First-principles data

Task: estimate the HSE06@PBE result for the (010) surface of InGa3P2As2 (space group Cm) (film thickness 10.0 Å).
Answer: theoretical smallest direct gap 1.764 eV

Task: estimate the HSE06 result for a (001) slab of GeO2 (germanium dioxide) (about 10 Å thick, with sulfur in place of the outermost oxygen).
Answer: theoretical smallest direct gap 0.844 eV

Task: estimate the BLYP result for a (110) slab of B4CO4 (thickness t ≈ 12 Å (ordered-cell indices)).
Answer: theoretical smallest direct gap 4.784 eV

Q: What does HISS give for SnGe4Se4Te (space group R3m)?
A: The theoretical smallest direct gap is 0.834 eV.

Task: estimate the MVS result for a sheet of AsP3 (space group Cm) (2 layers).
Answer: theoretical smallest direct gap 1.447 eV

Task: estimate the HSE06 result for the (010) surface of CsK2Br3 (space group Immm) (film thickness 13.7 Å).
Answer: theoretical smallest direct gap 5.368 eV

Q: What does HISS give for the (110) surface of Ga2GeSe (space group I-42d) (10.1 Å film)?
A: The theoretical smallest direct gap is 1.653 eV.

Task: estimate the HSE06 result for the (110) surface of RbNa2Bi (space group Fm-3m) (film thickness 11.3 Å).
Answer: theoretical smallest direct gap 0.378 eV

Task: estimate the HSE12 result for the (001) surface of Pb2CdS3 (space group Cmcm) (film thickness 11.7 Å).
Answer: theoretical smallest direct gap 2.453 eV

Task: estimate the HSE06 result for Ga2AlSb3 (space group Cmc21).
Answer: theoretical smallest direct gap 0.991 eV

Task: estimate the WC result for the (100) surface of MgZn2Te3 (space group I-4m2) (film thickness 10.9 Å).
Answer: theoretical smallest direct gap 1.754 eV

Experiment gives bulk InN (P63mc) a band gap of 0.7 eV (photoluminescence).
Task: estimate the r2SCAN result for the (10-10) surface of InN (indium nitride) (film thickness 6.1 Å).
Answer: theoretical smallest direct gap 0.773 eV

Task: estimate the sX-LDA result for the (11-20) surface of InAl4P3Sb2 (space group R3m) (film thickness 8.2 Å).
Answer: theoretical smallest direct gap 1.566 eV

Task: estimate the HISS result for the (100) surface of H2InPO5 (space group P-1) (film thickness 10.4 Å).
Answer: theoretical smallest direct gap 4.584 eV

Task: estimate the HSE06 result for the (11-20) surface of Cd2HgZn2Se5 (space group R3m) (film thickness 8.3 Å).
Answer: theoretical smallest direct gap 2.119 eV

Q: What does rVV10 give for a sheet of CaI2 (space group R-3m) (2 layers)?
A: The theoretical smallest direct gap is 4.117 eV.

Q: What does TASK give for Ba4Bi2S (space group C2/m)?
A: The theoretical smallest direct gap is 1.432 eV.

Task: estimate the HSEsol result for an ultrathin sheet of TiSnPtS6 (space group Cm) (1-layer slab).
Answer: theoretical smallest direct gap 1.715 eV

Q: What does HSE12s give for the (010) surface of Sr2Zn3O5 (space group Immm) (film thickness 4.2 Å)?
A: The theoretical smallest direct gap is 3.614 eV.

Task: estimate the GW (G₀W₀@r2SCAN) result for Ca2B2SiO7 (space group P-421m).
Answer: theoretical smallest direct gap 8.687 eV

Q: What does r2SCAN give for the (010) surface of MgPb4S4Se (space group C2/m) (film thickness 8.2 Å)?
A: The theoretical smallest direct gap is 1.950 eV.

Task: estimate the HSE06 result for the (010) surface of SrYAgSe3 (space group P21/m) (8.2 Å film).
Answer: theoretical smallest direct gap 2.615 eV

Task: estimate the HSE06 result for Pb3Sn2S2Te3 (space group Cm).
Answer: theoretical smallest direct gap 0.483 eV

Q: What does HSE06 give for the (11-20) surface of Al5PAsSb3 (space group R3m) (film thickness 8.4 Å)?
A: The theoretical smallest direct gap is 1.776 eV.